DFT results

- wurtzite AlN (space group P63mc), +3.38% shear strain between [1-100] and [0001]: HSE06@PBE calculated energy gap 5.49 eV [expt.: unstrained AlN (P63mc): band gap = 6.0 eV (direct)]
- Föppl-structure lithium peroxide: HSE06@PBE calculated energy gap 4.42 eV [expt.: optical gap = 3.0 eV (powder, 295 K, UV/Vis diffuse reflectance)]
- strontium hafnate (space group R3m): RPBE calculated energy gap 3.80 eV [expt.: SrHfO3 (cubic perovskite, Pm-3m): band gap = 6.1 eV]
- cubic barium zirconate: HSE06 calculated energy gap 4.71 eV [expt.: band gap = 4.93 eV (powder, diffuse reflectance)]
- Sn$_{2}$SeTe (space group R$\bar{3}$m), at the lattice parameters of Ge$_{2}$SeTe: PBE calculated energy gap 0.00 eV
- Co$_{4}$HfZrSi$_{4}$ (space group Cmmm), under uniaxial strain of +1.5% in the [010] direction: AM05 calculated energy gap 0.00 eV
- cesium chloride (space group Pm$\bar{3}$m), biaxially strained by -4.5% in the (110) plane, cell otherwise fixed: PBE calculated energy gap 5.31 eV [expt.: unstrained CsCl (Pm-3m): band gap = 8.3 eV]
- Ag$_{2}$LiCl$_{2}$Br (space group P3m1), biaxially strained by +3% in the (0001) plane, cell otherwise fixed: revPBE calculated energy gap 1.90 eV
- MgCdSn$_{2}$O$_{6}$ (space group R3), pressure: 6 GPa: PBE calculated energy gap 1.79 eV
- Cs$_{2}$PbSnI$_{6}$ (space group Pmc2$_{1}$), biaxially strained by +1.5% in the (001) plane, cell otherwise fixed: HSE06@PBE calculated energy gap 2.68 eV [expt.: Cs2PbSnI6 (alloy, Pnma): band gap = 1.35 eV (film, optical absorption onset)]
- Sn$_{3}$ZnO$_{4}$ (space group Pmm2), biaxially strained by -2.25% in the (001) plane, cell otherwise fixed: r2SCAN+rVV10 calculated energy gap 0.29 eV
- Nb3RuCN2 (space group I4mm), at 2 GPa: PBEsol calculated energy gap 0.00 eV